Q: What does DFT-PBEsol give for a (10-11) slab of Ru2Pt3 [R-3m, No. 166] (film thickness 7.0 Å)?
A: The density of states within about 0.2 eV of the Fermi level is 1.230 states/eV per atom.

Q: What does DFT-r2SCAN give for a (10-10) slab of Y3RuAl3Sn2 [P-62m, No. 189] (film thickness 18.6 Å)?
A: The surface energy is 1.16 J/m2.

Q: What does DFT-PBEsol give for MnFe2Co8Ni [Cmm2, No. 35] (remark: doubtful)?
A: The calculated band gap is 0.00 eV.

Task: estimate the DFT (LDA) result for IrNi4 [I4/m, No. 87].
Answer: density of states within about 0.2 eV of the Fermi level 1.851 states/eV per atom

Q: What does DFT-r2SCAN give for neutral antisite titanium on the tin sublattice (Ti_Sn) in Ti2NbSn [P4/mmm, No. 123] (supercell of 32 atoms)?
A: The density of states within about 0.4 eV of the Fermi level is 0.935 states/eV per atom.

Task: estimate the DFT-HSE06 result for a (001) slab of NiNbO4 [C2/m, No. 12] (film thickness 12.2 Å).
Answer: density of states within about 0.2 eV of the Fermi level 0.046 states/eV per atom, spin polarisation near the Fermi level 100 % and largest spin moment on one atom 1.343 μB

Task: estimate the OFR2 result for Hf3Ti2NbCoSb2 [Amm2, No. 38].
Answer: formation energy -0.42 eV/atom

Q: What does DFT-PBEsol give for an oxygen-on-phosphorus substitution (O_P) (site 4 of 4) in Nb8As3P5 [Amm2, No. 38] (sublattice concentration 1/10)?
A: The substitution energy is -0.06 eV.

Q: What does HISS give for Li5PbNb2O8 [P2, No. 3] (intermediate defect pair)?
A: The calculated widest gap near the Fermi level is 2.963 eV and the calculated gap between filled and empty levels is 0.498 eV.

Task: estimate the HISS result for a (110) slab of La2O [P4/mmm, No. 123] (film thickness 5.1 Å) (remark: doubtful: it includes the strain energy of another functional's geometry).
Answer: surface energy 0.60 J/m2

Task: estimate the DFT-HSE06 result for Pb4SnS5 [C2/m, No. 12].
Answer: calculated widest gap near the Fermi level 0.716 eV and calculated gap between filled and empty levels 0.716 eV
Measurements on Pb0.8Sn0.2S (alloy, Pnma) find a band gap of 1.22 eV (295 K, diffuse reflectance).

Task: estimate the BEEF-vdW result for a (110) slab of MnCo2Al [Fm-3m, No. 225] (film thickness 4.0 Å).
Answer: calculated band gap 0.00 eV

Q: What does MACE-MPA-0 (machine-learned potential) give for a (100) slab of Ti2TaW2Mo4 [C2/m, No. 12] (film thickness 12.7 Å)?
A: The surface energy is 3.03 J/m2.

Task: estimate the PET-OMAD-S (machine-learned potential) result for CdN6 [C2, No. 5].
Answer: highest zone-centre vibration of the computed cell 2208 cm⁻¹

Q: What does DD-RSH-CAM give for CaMgRuH6 [F-43m]?
A: The calculated widest gap near the Fermi level is 5.180 eV and the calculated gap between filled and empty levels is 5.180 eV.

Task: estimate the optB88-vdW result for La3NiAlS7 [P6_3, No. 173] (remark: not the ground state).
Answer: largest spin moment on one atom 1.203 μB

Q: What does DFT (LDA) give for a lead-on-scandium substitution (Pb_Sc) in wolframite-type scandium niobate (sublattice concentration 1/4) (remark: doubtful: it includes the strain energy of another functional's geometry)?
A: The substitution energy is 7.42 eV.

Q: What does MACE-MPA-0 (machine-learned potential) give for a (100) slab of Sc3Cu [Pnma, No. 62] (film thickness 9.2 Å)?
A: The surface energy is 1.29 J/m2.

Task: estimate the DFT-PBEsol result for a platinum-on-gold substitution (Pt_Au) (next to 6 Au, 6 La and 2 Sr) in SrLa5Au6 [C2/m, No. 12] (sublattice concentration 1/18).
Answer: substitution energy -0.45 eV

Task: estimate the DFT-PBEsol result for a (101) slab of Zr3Fe2Cu [P4/mmm, No. 123] (film thickness 8.9 Å).
Answer: work function 3.80 eV

Q: What does DFT-r2SCAN give for Zn substituting for Li in LiBaSb [P63/mmc] (1 in 8) (remark: doubtful: the moment doesn't fit the electron count, so bands are partly filled on this k-mesh)?
A: The net spin moment of the cell is 0.778 μB and the largest spin moment on one atom is 0.093 μB.

Q: What does mBEEF give for a (110) slab of TaIr [P4/mmm, No. 123] (film thickness 6.0 Å)?
A: The work function is 4.85 eV.

Q: What does vdW-DF-cx give for a gallium-on-silicon substitution (Ga_Si) (next to 5 Ni, 2 Pd and 2 Pt) in PtPd2Ni5Si4 [Pm, No. 6] (sublattice concentration 1/8)?
A: The density of states within about 0.4 eV of the Fermi level is 0.294 states/eV per atom.

Task: estimate the DFT-PBEsol result for a gallium-on-carbon substitution (Ga_C) in zinc cyanamide [C2, No. 5] (sublattice concentration 1/8) (remark: doubtful: the cell isn't fully relaxed).
Answer: substitution energy 3.66 eV